Computed values

DFT (PBEsol) run on HfCo2Si2 [I4/mmm], (100) slab, 3.7 Å film finished: work function Φ = 4.76 eV
r2SCAN meta-GGA run on Ag3Pd, slab model of the (100) surface, about 10 Å thick, with Cd for the outermost Pd finished: work function Φ = 4.13 eV
DFT (PBEsol) run on MoWN2 [P3m1], (11-20) slab, 4.4 Å film finished: work function Φ = 3.72 eV
WC run on Mo3W [Cmmm], (010) slab, 11.1 Å film finished: work function Φ = 4.29 eV
DFT (PBE) run on Zr4CAs4 [I4/mmm], (100) surface, 7.0 Å film finished: work function Φ = 4.23 eV
optB88-vdW run on MoWSi4 [P4/mmm], (110) slab, 9.0 Å film finished: work function Φ = 4.56 eV
DFT (PBE) run on Sc2LuN3 [P-3m1], (10-10) slab, 11.2 Å film finished: work function Φ = 3.64 eV
DFT (PBEsol) run on Rb2SbCl6 [Fm-3m], (111) surface, 11.7 Å film finished: work function Φ = 5.21 eV
r2SCAN meta-GGA run on VTiHfN3 [Imm2], (010) slab, 8.7 Å film (remark: doubtful) finished: work function Φ = 2.67 eV
r2SCAN meta-GGA run on MoWTaP3 [Amm2], (010) slab, 4.9 Å film finished: work function Φ = 4.59 eV
DFT (PBEsol) run on WC-type NbN, (11-20) slab, 5.9 Å film finished: work function Φ = 4.07 eV; vs experiment: NbN (phase not stated): work function 3.92 eV
DFT (PBEsol) run on NiCoRu2 [Pmmm], (110) slab, 4.2 Å film finished: work function Φ = 5.23 eV
DFT (PBE) run on γ-FeSi2, (111) slab, 15.6 Å film finished: work function Φ = 4.94 eV; vs experiment: FeSi2 (Cmce): work function 4.7 eV (film, ultraviolet photoelectron spectroscopy)
DFT-LDA run on LiPd, (11-20) film, about 10 Å thick, with Cd for the outermost Li finished: work function Φ = 4.60 eV
PBE+rVV10L run on rock-salt HfN [Fm-3m], (001) surface, 11.3 Å film finished: work function Φ = 2.39 eV; vs experiment: HfN (Fm-3m): work function 3.7 eV
DFT (PBEsol) run on CoRh [P6_3/mmc], (10-10) slab, 4.5 Å film finished: work function Φ = 5.14 eV